In the lab, HgPd (P4/mmm) shows a volume of 16.91 Å³/atom (diffraction). Calculations on HgPd in P6₃/mmc, hexagonal with r2SCAN, at 300 K with vibrations yield a V(300 K) from r2SCAN with phonon contributions of 18.58 Å³ per atom.
With r2SCAN+rVV10, we obtain for Al₂HgS₂ in P-6m2, hexagonal a net spin moment of 0.0 μB per atom.
With Boltzmann equation in PET-MAD, on a structure that the potential relaxed and DFT didn't, we obtain for BeNaP in P6₃/mmc, hexagonal (temperature: 300) a fractional contribution of the wave-like channel to κ_ph at room temperature from the BTE using a machine-learning potential (MLP) of 1.00 %, a relative contribution of four-phonon processes to the scattering of heat-carrying modes at room temperature, from the Boltzmann transport equation with a machine-learned potential of 22.0 %, a phonon MFP at 50% of cumulative κ_L at room temperature from the Boltzmann transport equation with an MLIP of 21.9 nm, an a-axis lattice thermal conductivity at room temperature (BTE, machine-learned potential) of 23.58 W/m·K, a lattice contribution to the thermal conductivity along b at room temperature (Boltzmann transport, ML interatomic potential) of 23.58 W/m·K and a lattice thermal conductivity along [001] at room temperature obtained by solving the BTE with MLIP force constants of 5.95 W/m·K.
With r2SCAN+rVV10, we obtain for Mo₂RuTe₄ in P-1, triclinic a formation enthalpy of -0.4 eV per atom.
Calculations on GeHfTe₄ in P2₁/m, monoclinic with rev-vdW-DF2 yield a net spin moment of 0.0 μB per atom.
With r2SCAN, harmonic, we obtain for GaNbO₈Zr₂ in I-42m, tetragonal a softest optical mode frequency at the Γ point (r2SCAN, negative for an unstable mode) of 112 cm^-1, a largest vibrational wavenumber at the Brillouin-zone centre (r2SCAN, LO shift omitted) of 737 cm^-1, a lowest r2SCAN vibrational frequency among modes that double the unit cell (negative for an imaginary mode) of 32 cm^-1, a wavenumber of the largest imaginary mode at the r²SCAN level (written as negative, 0 if absent) of 0 cm^-1, an ω_max (r2SCAN) of 768 cm^-1 and an average phonon frequency (r2SCAN) of 382 cm^-1.
With r²SCAN, we obtain for BaBi₆O in R-3m, rhombohedral a bulk modulus K of 26 GPa.
With rev-vdW-DF2, we obtain for B₄LiMg₂ in R-3m, rhombohedral a formation enthalpy of -0.1 eV per atom.
Calculations on Ca3LaIr in Pm-3m with r²SCAN yield a calculated density of 4.38 g cm⁻³, an energy above the convex hull of competing phases of 298 meV atom⁻¹, a cohesive energy of the solid of 3.52 eV per atom and a DOS at E_F of 0.79 per eV per atom.
With HSE06, we obtain for Ca2TiO4 in Fd-3m a volume of 13 Å³ per atom.
With r²SCAN, we obtain for Zn3Al in R-3m a rigidity modulus of 18 GPa and an elastic modulus of 52 GPa.
When YF3 (Pnma) is measured, the highest zone-centre phonon is 514 cm⁻¹ (295 K, polarized Raman). With r²SCAN, we obtain for YF3 in P-3c1 a pressure coefficient of the highest zone-center phonon frequency of 4.99 cm⁻¹ per GPa, a mode Grüneisen parameter of the highest-frequency zone-center phonon of 1.41, a pressure shift rate dν/dP of the highest-wavenumber Raman band of 4.99 cm⁻¹ per GPa, a lowest Grüneisen coefficient of Brillouin-zone-centre vibrations with frequencies exceeding 50 cm⁻¹ of -2.83, a B (hydrostatic compression) of 137 GPa and a highest Γ-point phonon frequency without LO–TO splitting of 486 cm^-1.